First-principles data

Crystal & Symmetry & Case & Method & Result & experiment \\
\hline
MgCd2Hg2Te5 & #44 & +3% biaxial strain in the (001) plane & GW (G0W0 from r2SCAN) & calculated smallest direct gap 0.825 eV & - \\
KSrBi & #129 & - & HSE06 & calculated smallest direct gap 1.231 eV; hole mass (harmonic mean over directions) 2.856 m_e; median energy of the optical transitions 3.558 eV & - \\
CaMgHg2Zn3S7 & #8 & at 0.5 GPa & PBEsol & calculated smallest direct gap 1.321 eV & - \\
Ag6AsPS6 & #146 & at 1.5 GPa & HSE06@PBE & calculated smallest direct gap 2.489 eV & - \\
CsAlSe2 & C2/c & - & HSE06 & calculated smallest direct gap 3.771 eV; shear modulus (Hill average) 6.55 GPa; Young's modulus (Hill average) 16.82 GPa; Poisson's ratio (Hill average) 0.283; longitudinal speed of sound in a polycrystal 2.417 km/s; transverse speed of sound in a polycrystal 1.329 km/s & - \\
C16H14IN3S2 & #1 & at 6 GPa & TASK & calculated smallest direct gap 2.922 eV & - \\
GeC & #194 & -3.6% uniaxial strain along [0001], other dimensions held & HSEsol & calculated smallest direct gap 0.892 eV & - \\
BaSnO3 & #148 & at 20 GPa & DD-RSH-CAM & calculated smallest direct gap 6.599 eV & BaSnO3 (cubic perovskite, Pm-3m) at ambient pressure: smallest direct gap = 3.1 eV (single crystal, optical transmission) \\
wurtzite-stannite Cu2CdSiS4 & - & at 2.5 GPa & HSE12 & calculated smallest direct gap 2.885 eV; median energy of the optical transitions 7.442 eV & Cu2CdSiS4 (orthorhombic, Pmn21) at ambient pressure: band gap = 2.45 eV \\
Sr4PbSe5 & I4/mmm & on the lattice of Sr4PbS5 & r2SCAN & calculated smallest direct gap 1.446 eV & - \\
SrIn2O4 & #166 & - & HSE06+D3 & calculated smallest direct gap 2.395 eV; shear modulus (Hill average) 35.31 GPa; Young's modulus (Hill average) 95.41 GPa; elastic constant C11 129.9 GPa; elastic constant C12 74.76 GPa; elastic constant C13 93.47 GPa & SrIn2O4 (tunnel structure, Pnma): band gap = 3.6 eV \\
C3HClTe3 & #14 & at 4 GPa & DSH & calculated smallest direct gap 1.504 eV & - \\